r2SCAN+rVV10 predicts that perovskite FeO₃Y has a cell volume per atom of 11.1 Å^3/atom. Experiment gives it a volume of 11.19 Å³/atom (diffraction).

PET-MAD, harmonic (on a structure that the potential relaxed and DFT didn't) gives NaO₂Ti₂ (No. 166) (element: Ti) a frequency of the softest zone-centre optic mode with a machine-learning interatomic potential (negative when imaginary) of 149 cm-1, a MLIP highest zone-center phonon frequency without the non-analytical correction of 629 cm-1, a lowest phonon frequency at cell-doubling wavevectors from a machine-learning potential (negative if imaginary) of 72 cm-1, a wavenumber of the largest imaginary mode from a machine-learned force field (written as negative, 0 if absent) of 0 cm-1, a highest phonon wavenumber calculated with a machine-learning force field of 629 cm-1 and a mean phonon frequency ⟨ω⟩ (MLIP) of 309 cm-1.

r2SCAN linear response, Monte Carlo gives CuMnP₂S₆ (No. 5) a linear-response Néel temperature T_N of 82 K.

r2SCAN0 predicts that α-Al₂O₃ has a magnetic moment of 0.00 Bohr magnetons per atom.

r2SCAN+U predicts that Fe₂NiO₆Ti (No. 74) has a cell volume per atom of 10.9 Å^3/atom.

PBE gives Au₂Er (No. 139) an E_form of -0.89 eV/atom.

PBE gives V3HC2O2 (P-3m1) a shear modulus of 100 GPa and a modulus of elasticity of 264 GPa.

r²SCAN gives Li₂O₃Ti (No. 70) a density ρ of 3.47 g/cm^3, an E_compound − E_competing phases of -56 meV/atom and an E_coh per atom of 5.60 eV/atom. As measured, Li2O3Ti (C2/c) has a density of 3.42 g/cm³.